Simulation summary

r²SCAN gives SrRhAs (P213) a density of 6.34 g/cm^3, a formation energy with respect to competing phases of -48 meV per atom, an E_coh of 4.37 eV atom⁻¹ and a Fermi-level density of states of 0.23 per eV per atom.

r²SCAN predicts that the (112) surface of HfMnAs (Pnma) has a specific surface energy of 1.50 J/m².

r2SCAN+rVV10 predicts that the (106) surface of AgCdGaTe3 (I-42d) has a specific surface energy of 0.43 J/m².

r²SCAN predicts that the (100) surface of ZrNi4Sn (F-43m) has a specific surface energy of 1.77 J/m².

r²SCAN gives Ag16Hg7RhGe8O32 (P1) a computed band gap Eg of 0.00 eV.

r²SCAN gives the N_i defect in NiPtSi2 (P21/m) an Eb of one added N atom of -0.99 eV, an effective volume of one added nitrogen atom of 7.7 Å3 and a change in total magnetic moment of the cell on adding one N atom of 0.00 μ_B.

r2SCAN+rVV10 gives SnSiO3 (R-3) a volume per atom of 13.3 A^3/atom.

r²SCAN gives the (1-10) surface of MnGa2 (P-1) a work function of 4.17 eV.

r²SCAN predicts that Ba2CuO2Br (R-3m) has a volume per atom of 26.1 A^3/atom. As measured, it has a volume of 25.94 Å³/atom (diffraction).

r2SCANh predicts that SrHf4N6 (Cmcm) has a formation enthalpy of -1.84 eV atom⁻¹.

r²SCAN gives the (10-11) surface of HoGa3 (P63/mmc) a specific surface energy of 1.07 J/m².

r2SCAN+rVV10 gives LuMgCuAs2 (P3m1) a total magnetic moment per atom of 0.00 μB/atom.

r2SCAN+rVV10 predicts that the Vac_Te^{0} defect in rock salt PbTe (Fm-3m) (Te-rich) has a ΔEf of 2.41 eV.

the study of doping limits (r2SCAN, against HSE06's band edges) predicts that CuGeAsS (R3m) has an n-type Fermi-level pinning position below the conduction band edge of -0.476 eV and a p-type pinning level E_pin − E_VBM of -0.77 eV.

HSE06 gives LuWO4 (P2/c) a computed direct band gap of 1.77 eV and a computed band gap including spin-orbit coupling of 1.58 eV.

HSE06+D3 gives Mg2Ga2S5 (P-3m1) a computed direct band gap of 2.54 eV, a computed band gap including spin-orbit coupling of 2.51 eV, a density of 3.34 g/cm^3 and a formation energy with respect to competing phases of 7 meV per atom.

r2SCAN, against HSE06's band edges predicts that the Zn_Al defect in GaAl7N8 (Cm) has an acceptor level position above Ev of 1.23 eV, a depth of the deepest CTL from the closest band edge of 1.23 eV, a defect-related photoluminescence (PL) peak energy of 3.51 eV and a classical carrier capture barrier ΔEb of 6.39 eV.

r²SCAN gives Nd3Mg4Ga4 (Immm) a formation enthalpy of -0.53 eV atom⁻¹.

r²SCAN predicts that PdTe5 (P2/m) has a volume per atom of 29.6 A^3/atom.

evGW0 from r2SCAN predicts that MgGa2Te4 (I-4) has a smallest direct gap from eigenvalue self-consistent GW0 of 2.93 eV.

PBEsol predicts that La2Be2O5 (C2/c) has a modulus of rigidity (G) of 80 GPa and a Young's modulus of 204 GPa.

r2SCAN+rVV10 gives La8Ge3Te4S (R-3m) a modulus of rigidity (G) of 36 GPa and a Young's modulus of 89 GPa.

r²SCAN gives TaCo2Al5 (I4/mmm) an elongation of the Wulff polyhedron of 1, a Wulff shape flatness of 1.09, a weighted surface energy of the Wulff shape of 2.136 J/m², a formation energy E_f of 5 nm NPs of -0.199 eV atom⁻¹ and a Wulff crystal sphericity of 0.94.

r²SCAN gives MgZnSnO4 (Imma) a surface V_O formation energy of 2.88 eV.

the RPA on formation and cohesion (on r2SCAN's orbitals) gives rutile GeO2 (P42/mnm) a formation energy in the random phase approximation of -1.88 eV atom⁻¹ and a RPA cohesive energy of 4.81 eV atom⁻¹. As measured, it has a formation enthalpy of -580 kJ/mol, or -2 eV/atom (α, tetragonal) and a cohesive energy of 4.9919 eV per atom (tetragonal, 0 K).

r2SCAN+U ΔSCF, scaled to measurement predicts that Na2GdCl5 (Pnma) has a predicted lowest Ce³⁺ 4f → 5d excitation energy of 3.70 eV.

an estimate of Ce³⁺'s light (r2SCAN+U ΔSCF and a learned potential's force constants, scaled to measurement) gives aragonite-type BaCO3 an estimated Ce³⁺ 5d–4f photoluminescence (PL) energy of 3.36 eV.

r2SCAN+U gives LiMnO2 (Pmmn) a surface V_O formation energy of 4.01 eV.

HSE06 predicts that Tl2Hg5Te8 (I-4m2) has a computed direct band gap of 0.29 eV and a computed band gap including spin-orbit coupling of 0.00 eV.

r2SCAN+rVV10 gives LiBa2In3 (Cm) (remark: the magnetic order is undecided) a total magnetic moment per atom of 0.09 μB/atom.

r2SCAN+rVV10 predicts that LiDy4S5 (I4/m) has an elongation of the Wulff polyhedron of 1, a Wulff shape flatness of 1.01, a weighted surface energy of the Wulff shape of 0.86 J/m², a formation energy E_f of 5 nm NPs of -2.116 eV atom⁻¹, a Wulff crystal sphericity of 0.82 and a {001} Wulff area fraction of 33.4 %.

r²SCAN gives the (101) surface of Pt3CuZn4 (I4/mmm) a specific surface energy of 1.62 J/m².